fcc gold
functional: rev-vdW-DF2
cell volume per atom: 17.5 Å^3/atom
experiment: volume = 16.88 Å³/atom (293 K, diffraction)

TlHg3 (Pm-3m), on the lattice of MgHg3
functional: vdW-DF-C09
remark: doubtful
average Fermi velocity: 14.32 10⁵ m/s